Calculated properties

Calculations on Sn3GePb3 (Cm) with LDA+SOC (remark: doubtful: it includes the strain energy of another functional's geometry) yield a formation energy of 0.18 eV/atom.

Calculations on Eu3FeO (Pm-3m) (-2% biaxial strain in the (110) plane) with PBEsol yield a largest spin moment on one atom of 6.644 μB.

With PBE, we obtain for beta-Ge3N4 (P63/m) a lattice constant a of 8.157 Å, a lattice constant c of 3.124 Å, a density of 5.054 g/cm³, a mean distance to the nearest neighbour of 1.860 Å, a shortest distance from N to its first shell of neighbours of 1.858 Å and a longest distance from N to its first shell of neighbours of 1.871 Å. Measurements on it find a = 8.032 Å (powder diffraction). Measurements on Ge3N4 (hexagonal) find a density of 5.25 g/cm³ (powder, 298 K).

With PBE, we obtain for rock salt KBr (at 3 GPa) a computed band gap of 4.82 eV. Experiment gives KBr (Fm-3m) at ambient pressure a band gap of 7.5 eV.

Calculations on CsH2SbO4 (P2_1) with PBE yield a bulk modulus of 15 GPa.

Calculations on hexagonal diamond (C) (-1% biaxial strain in the (0001) plane) with LDA yield an electron effective mass of 0.37 m_e. In the lab, unstrained C (diamond, Fd-3m) shows an electron mass of 0.386 m_e (single crystal, conductivity, time-resolved cyclotron resonance).

With PET-OMAD-S+D3(BJ) (machine-learned potential), we obtain for Ga3AlAs3Sb (Amm2) a bulk modulus of 65 GPa.

Calculations on CoRuTaTi (Pmmm) (on the lattice of TiTaRuAl) with LDA yield a density of states within about 0.2 eV of the Fermi level of 1.317 states/eV per atom, a mean Fermi velocity of 2.681 10⁵ m/s, a spin polarisation near the Fermi level of -30.04 % and a largest spin moment on one atom of 1.132 μB.

With PBEsol, we obtain for CuCoTi2 (Pm) a density of states within about 0.2 eV of the Fermi level of 0.943 states/eV per atom and a mean Fermi velocity of 2.310 10⁵ m/s.

Calculations on orthorhombic SnCd2O4 with MACE-MPA-0 (machine-learned potential) yield a volume of 13.2 Å³/atom. Experimentally, SnCd2O4 (Pbam) has a volume of 12.51 Å³/atom (diffraction).

Calculations on Sn4Ir3Pt (R3) with PET-OMat-S (machine-learned potential) (remark: without LO-TO splitting) yield a highest zone-center phonon of 184 cm-1.

Calculations on Nb2ZrPb3O9 (Pm) with PBEsol yield a computed band gap of 0.00 eV.